* orthorhombic AgSbTe [Pnma]: r²SCAN+rVV10 net spin moment 0.00 μB per atom
* tetragonal Sr$_{2}$LaAlO$_{5}$ [I4/mcm]: r2SCAN density 5.58 g cm⁻³, energy relative to the most stable decomposition products 65 meV per atom, atomisation energy per atom 6.09 eV/atom
* ZnIn2Te4 [I-4]: HSE06 volume 34.4 Å³ per atom
* hexagonal TiTaVB$_{6}$ [P$\bar{6}$m2]: r2SCAN G 249 GPa, elastic modulus (E) 581 GPa
* Ca2BeN2 [I4/mmm]: HSE06 calculated minimum direct energy gap 2.10 eV
* tetragonal Pt$_{4}$AlSi [P4/nmm]: phonons alone in r²SCAN, at 300 K electron MFP at room temperature from r²SCAN 64.7 nm
* orthorhombic NaAgF$_{3}$ [Pnma]: r2SCAN calculated electronic band gap 0.55 eV
* NO3Cl [P21]: rev-vdW-DF2 net spin moment 0.00 μB per atom
* CdV2O4 [Fddd]: r2SCAN volume 11.7 Å³ per atom [measured: CdV2O4 (Fd-3m): volume 11.74 Å³/atom (diffraction)]
* monoclinic HgCd$_{2}$I$_{6}$ [Cc]: PBE volume 67.5 Å³ per atom
* tetragonal NaTlTe$_{2}$ [I4/mcm]: HSE06 calculated electronic band gap 0.12 eV
* hexagonal Cr$_{5}$O$_{12}$ [P622]: r²SCAN+U volume 14.8 Å³ per atom